Simulation summary

PET-OMat-S (machine-learned potential) gives monoclinic Ga3AlN2As2 (No. 8) a volume of 17.0 Å³ per atom.

PET-OMat-S (machine-learned potential) gives monoclinic intermetallic Co2Ir2Ni (No. 8) a volume of 12.3 Å³ per atom.

HSE06 predicts that trigonal intermetallic W4CuAl3 (No. 156) has a volume of 15.2 Å³ per atom.

PBEsol gives tetragonal ZnSiN2 (No. 122) (+1% (001) biaxial strain) a volume of 10.3 Å³ per atom.

LDA predicts that tetragonal Cs2AgCl7 (cesium silver chloride) (No. 139) (uniaxial strain ε = +2.4% along [001]) has a volume of 27.7 Å³ per atom.

GFN1-xTB (tight binding) predicts that tetragonal InAl3P2As2 (No. 115) (uniaxial strain ε = +1% along [110]) has a volume of 23.0 Å³ per atom.

HSE06 predicts that hexagonal intermetallic ZrAuZn4 (No. 191) has a volume of 16.3 Å³ per atom.

PET-MAD-S 1.6 (machine-learned potential) predicts that tetragonal LiSrSb (lithium strontium antimonide) (No. 129) has a volume of 27.7 Å³ per atom. Experiment gives LiSrSb (Pnma) a volume of 27.29 Å³/atom (diffraction).

MACE-MPA-0 (machine-learned potential) gives tetragonal BaCa2SiO5 (No. 111) a volume of 15.8 Å³ per atom.

LDA gives tetragonal intermetallic ScPt3Al2 (No. 123) a volume of 15.0 Å³ per atom.

r²SCAN predicts that TaVMoRu (P4mm) (+1% biaxial strain in the (100) plane) has a volume of 15.3 Å³ per atom.

r2SCAN+D4 predicts that Cs2SrF4 (I4/mmm) has a volume of 23.8 Å³ per atom.

r²SCAN predicts that Pt2AsP3 (P21) has a volume of 16.2 Å³ per atom.

r²SCAN gives tetragonal intermetallic TiNbCoAl5 (No. 123) a volume of 15.0 Å³ per atom.

HSE06 gives monoclinic SrAsH (No. 11) a volume of 22.4 Å³ per atom.

PET-OMat-S (machine-learned potential) gives cubic intermetallic TiAuCuZn (No. 216) a volume of 15.1 Å³ per atom.